DFT results

PBEsol predicts that Al2PSb (space group R3m) (+1.6% biaxial strain in the (0001) plane) (remark: without LO-TO splitting) has a highest zone-center phonon of 409 cm⁻¹.
PBE predicts that layered hexagonal AlN (space group P63/mmc) (remark: without LO-TO splitting) has a highest zone-center phonon of 677 cm⁻¹. Experimentally, AlN (F-43m) has a highest zone-centre phonon of 646 cm⁻¹ (film, infrared spectroscopic ellipsometry).
PBEsol predicts that LaYO3 (space group P3m1, No. 156) (+3% uniaxial deformation along [11-20]) (remark: without LO-TO splitting) has a highest zone-center phonon of 494 cm⁻¹.
PBEsol gives GaAlN2 (space group P3m1, No. 156) (remark: without LO-TO splitting) a highest zone-center phonon of 700 cm⁻¹.
PBE gives SnSiO4 (space group Cmmm) (+3.6% shear strain between [100] and [001]) (remark: without LO-TO splitting) a highest zone-center phonon of 804 cm⁻¹.
PBE predicts that NbSiC2 (space group P-4m2) (remark: without LO-TO splitting) has a highest zone-center phonon of 683 cm⁻¹.
r2SCAN gives SnGePb4 (space group P3m1, No. 156) (remark: without LO-TO splitting) a highest zone-center phonon of 167 cm⁻¹.
PET-OMat-S (machine-learned potential) gives Ti5ZrN6 (space group P-3m1, No. 164) (remark: without LO-TO splitting) a highest zone-center phonon of 572 cm⁻¹.
MACE-MPA-0 (machine-learned potential) gives Cr3SnO8 (space group C2/m) (remark: without LO-TO splitting) a highest zone-center phonon of 616 cm⁻¹.
PBEsol gives cubic PbTiO3 (space group Pm-3m, No. 221) (remark: without LO-TO splitting) a highest zone-center phonon of 485 cm⁻¹. As measured, PbTiO3 (tetragonal, P4mm) has a highest zone-centre phonon of 794 cm⁻¹ (single crystal, A1(LO3) mode, Raman).
PBE predicts that TiGeO4 (space group Cmmm, No. 65) (+1.6% isotropic strain within the (001) plane) (remark: without LO-TO splitting) has a highest zone-center phonon of 745 cm⁻¹.
MACE-MPA-0 (machine-learned potential) predicts that In3GaAl2Sb6 (space group P-4m2) (remark: without LO-TO splitting) has a highest zone-center phonon of 283 cm⁻¹.
r2SCAN+D3(BJ)-ATM predicts that SrTiO3 (space group P4mm, No. 99) (remark: without LO-TO splitting) has a highest zone-center phonon of 553 cm⁻¹. When SrTiO3 (cubic perovskite, Pm-3m) is measured, the highest zone-centre phonon is 546 cm⁻¹ (earlier experimental reports).
PBE predicts that SiGe (space group P3m1, No. 156) (-0.5% uniaxial deformation along [1-100]) (remark: without LO-TO splitting) has a highest zone-center phonon of 463 cm⁻¹. As measured, Si0.5Ge0.5 (diamond-type random alloy, Fd-3m) has a highest zone-centre phonon of 490 cm⁻¹ (film, 300 K, Raman scattering).
Stillinger-Weber (force field) gives CdZnSeTe (space group R3m, No. 160) (-0.8% isotropic strain within the (0001) plane) (remark: without LO-TO splitting) a highest zone-center phonon of 300 cm⁻¹.
PET-OMat-S (machine-learned potential) predicts that VMoN2 (space group P-3m1, No. 164) (remark: without LO-TO splitting) has a highest zone-center phonon of 610 cm⁻¹.
PET-OMat-S (machine-learned potential) predicts that Fe2Co3Au3 (space group P4mm, No. 99) (remark: without LO-TO splitting) has a highest zone-center phonon of 231 cm⁻¹.
GFN1-xTB (tight binding) predicts that GaAlP2 (space group P3m1, No. 156) (+1.6% uniaxial deformation along [0001]) (remark: without LO-TO splitting) has a highest zone-center phonon of 366 cm⁻¹.
r2SCAN gives SrCaTi2O6 (space group I-42m, No. 121) (remark: without LO-TO splitting) a highest zone-center phonon of 830 cm⁻¹.
PBE+D3(BJ) predicts that Mg2AsCl (space group P3m1) (remark: without LO-TO splitting) has a highest zone-center phonon of 356 cm⁻¹.
MACE-MPA-0 (machine-learned potential) gives Cd2SeTe (space group P3m1, No. 156) (remark: without LO-TO splitting) a highest zone-center phonon of 153 cm⁻¹.
rigid-ion Morse (force field) predicts that Cu2MgSiO4 (space group P-3m1, No. 164) (remark: without LO-TO splitting) has a highest zone-center phonon of 1089 cm⁻¹.
SevenNet-l3i5 (machine-learned potential) predicts that InBiF4 (space group Cmmm) (remark: without LO-TO splitting) has a highest zone-center phonon of 420 cm⁻¹.
PET-OMAD-S (machine-learned potential) predicts that HfZrTi2Si4 (space group Pm, No. 6) (remark: without LO-TO splitting) has a highest zone-center phonon of 425 cm⁻¹.
r2SCAN predicts that ScInN2 (space group R-3m, No. 166) (remark: without LO-TO splitting) has a highest zone-center phonon of 600 cm⁻¹.
PBE+D3(BJ) gives GaAl2PAs2 (space group I-4m2) (+2% biaxial strain in the (001) plane) (remark: without LO-TO splitting) a highest zone-center phonon of 405 cm⁻¹.
MACE-MPA-0 (machine-learned potential) predicts that La2Ag3Ni3Al4 (space group Amm2) (remark: without LO-TO splitting) has a highest zone-center phonon of 335 cm⁻¹.
PBE predicts that Ta2Nb3N5 (space group P-6m2) (-1.5% biaxial strain in the (0001) plane) (remark: without LO-TO splitting) has a highest zone-center phonon of 619 cm⁻¹.
PET-OMat-S+D3(BJ) (machine-learned potential) predicts that LaAgSe2 (space group P2_12_12_1, No. 19) (remark: without LO-TO splitting) has a highest zone-center phonon of 213 cm⁻¹.
SevenNet-l3i5 (machine-learned potential) gives HfZr2NbO8 (space group Pmm2, No. 25) (remark: without LO-TO splitting) a highest zone-center phonon of 634 cm⁻¹.
PET-OMat-S (machine-learned potential) predicts that SnSi7 (space group Amm2) (remark: without LO-TO splitting) has a highest zone-center phonon of 482 cm⁻¹.
PBEsol gives InGaAsSb (space group Pmm2, No. 25) (-1.5% isotropic strain within the (001) plane) (remark: without LO-TO splitting) a highest zone-center phonon of 232 cm⁻¹.